Simulation summary

AlTlSb₂ (P-4m2, no. 115), lattice fixed to that of InAlSb₂
functional: DFT-PBEsol
shear modulus (Hill average): 19.86 GPa
Young's modulus (Hill average): 52.57 GPa
elastic constant C11: 79.37 GPa
elastic constant C12: 31.38 GPa
elastic constant C13: 40.47 GPa
elastic constant C33: 64.45 GPa

RuBiO₃ (R3m, no. 160)
functional: SevenNet-l3i5 (machine-learned potential)
shear modulus (Hill average): 27.20 GPa
Young's modulus (Hill average): 75.33 GPa
elastic constant C11: 169.3 GPa
elastic constant C12: 122.4 GPa
elastic constant C13: 92.53 GPa
elastic constant C33: 101.8 GPa

GeSi₅ (Imm2, no. 44)
functional: DFT (LDA)
shear modulus (Hill average): 64.76 GPa
Young's modulus (Hill average): 157.7 GPa

fcc titanium
functional: EAM (force field)
shear modulus (Hill average): 34.02 GPa
Young's modulus (Hill average): 91.53 GPa
elastic constant C11: 119.9 GPa
elastic constant C12: 87.81 GPa
elastic constant C44: 55.98 GPa
Poisson's ratio (Hill average): 0.345
lab value: Ti (P63/mmc): shear modulus = 44.8 GPa (polycrystal, 298 K); Ti (α (hcp), P63/mmc): Young's modulus = 107 GPa (298 K); Ti (α hcp, P63/mmc): Poisson's ratio = 0.32

hexagonal diamond silicon (P6₃/mmc, no. 194)
functional: DFT-PBE
shear modulus (Hill average): 61.44 GPa
Young's modulus (Hill average): 149.8 GPa
elastic constant C11: 181.0 GPa
elastic constant C12: 48.91 GPa
elastic constant C13: 33.62 GPa
lab value: Si (Fd-3m): shear modulus = 68.1 GPa (treated as isotropic solid), Young's modulus = 160 GPa (roughly)

Ag₂Mg₃Li₃ (Amm2, no. 38)
functional: PET-OMat-S (machine-learned potential)
shear modulus (Hill average): 12.45 GPa
Young's modulus (Hill average): 33.31 GPa

Zn₂AuV (P4/mmm, no. 123)
functional: PET-OMat-S (machine-learned potential)
shear modulus (Hill average): 40.02 GPa
Young's modulus (Hill average): 108.5 GPa
elastic constant C11: 215.8 GPa
elastic constant C12: 61.83 GPa
elastic constant C13: 105.5 GPa
elastic constant C33: 148.1 GPa

Li2Co3TaO8 (R-3m)
functional: DFT-PBEsol
shear modulus (Hill average): 63.69 GPa
Young's modulus (Hill average): 167.2 GPa
elastic constant C11: 253.1 GPa
elastic constant C12: 112.4 GPa
elastic constant C13: 90.91 GPa
elastic constant C33: 248.0 GPa